We ran MACE-MPA-0 (machine-learned potential) on TiPdGe (P-62m) and found that its volume is 15.8 Å³ per atom. When it is measured, the volume is 15.52 Å³/atom (293 K, diffraction).
When tetragonal Mg2HgZn2Se5 (#119) (at p = 0.5 GPa) is calculated with HSE06, the computed smallest direct gap is 1.931 eV.
When orthorhombic TiTaRuAl3 (#38) is calculated with HSE06, the computed band gap is 0.00 eV.
When Sn2CuO2Cl2 (C2/m) is calculated with r2SCAN+rVV10, the net moment is 0.14 μB per atom.
When Mn2GaB6 (R-3m) is calculated with r2SCAN+rVV10, the density of states within about 0.2 eV of the Fermi level is 0.365 states/eV per atom, the spin polarisation near the Fermi level is 23.83 % and the largest spin moment on one atom is 3.512 μB.
We ran GW (G₀W₀@r2SCAN) on tetragonal Ba2Sr2P2O (#139) (+2% biaxial strain parallel to (001)) and found that its computed smallest direct gap is 1.554 eV.
When triclinic CdPb3Ga4O10 (#1) is calculated with SevenNet-0 (machine-learned potential), the lowest optical phonon at the zone centre (negative if imaginary) is 20.16 cm⁻¹.
When tetragonal CsLi2Cl3 (#115) is calculated with PET-OMAD-S (machine-learned potential), the volume is 24.5 Å³ per atom.